DFT results

orthorhombic LiSr₂Al(CN₂)₄ (Pban) by r2SCANh -> cell volume per atom 12.7 Å³ per atom
orthorhombic InGaP₂ (Pmc2₁) by r2SCAN+rVV10 -> cell volume per atom 22.7 Å³ per atom
rhombohedral bismuth scandate (R3c) by r²SCAN -> cell volume per atom 13.8 Å³ per atom; vs observed: BiScO3 (C2): volume = 13.73 Å³/atom (diffraction)
trigonal Ge₄Te₅ (P3̄m1) by r2SCAN+rVV10 -> cell volume per atom 27.9 Å³ per atom
Sr4Ta3VO12 (R-3) by r²SCAN -> cell volume per atom 12.9 Å³ per atom
monoclinic titanium(IV) nitrate (P2₁/c) by r2SCAN+rVV10 -> cell volume per atom 12.2 Å³ per atom; vs observed: volume = 13.18 Å³/atom (diffraction)
monoclinic Na₄B₅C₅ (C2/m) by r²SCAN -> cell volume per atom 10.2 Å³ per atom
cubic YbPd₂Pb (Fm3̄m) by r²SCAN -> cell volume per atom 19.8 Å³ per atom
rhombohedral Tb₁₂P₃Se₁₀ (R3) by r²SCAN -> cell volume per atom 24.6 Å³ per atom
triclinic Sr₂Se₇O₁₆ (P1) by r²SCAN -> cell volume per atom 17.2 Å³ per atom
half-Heusler ScPtSb by r2SCAN+rVV10 -> cell volume per atom 21.1 Å³ per atom
cubic ScPd₂Sb (Fm3̄m) by r2SCAN+rVV10 -> cell volume per atom 17.5 Å³ per atom
trigonal Hf₃TeSe₅ (P31m) by r2SCAN+D4 -> cell volume per atom 27.0 Å³ per atom
tetragonal zinc titanium nitride (I4̄2d) by HSE06 -> cell volume per atom 12.0 Å³ per atom
orthorhombic TaW₂B (Cmcm) by PBEsol -> cell volume per atom 13.4 Å³ per atom
monoclinic MgSb₂ (P2₁/c) by r2SCAN+rVV10 -> cell volume per atom 35.5 Å³ per atom
trigonal NaLiMgTe₂ (P3m1) by r2SCAN+rVV10 -> cell volume per atom 27.7 Å³ per atom
HfZr3Tl2C2 (P3m1) by r²SCAN -> cell volume per atom 18.4 Å³ per atom
orthorhombic Cs₂Cu₂SnSe₄ (Ibam) by HSE06 -> cell volume per atom 29.6 Å³ per atom
tetragonal MgCdSi₂As₄ (I4̄) by r²SCAN -> cell volume per atom 23.6 Å³ per atom
monoclinic LiAgIn₂Te₄ (Pc) by r²SCAN -> cell volume per atom 33.8 Å³ per atom
tetragonal SrPd₂Al₂ (I4/mmm) by r²SCAN -> cell volume per atom 20.6 Å³ per atom
MgS (F-43m) by r2SCAN+rVV10 -> cell volume per atom 22.5 Å³ per atom; vs observed: MgS (Fm-3m): volume = 17.61 Å³/atom (diffraction)
hexagonal AlTa₃O₆ (P6₃/mcm) by r²SCAN -> cell volume per atom 10.9 Å³ per atom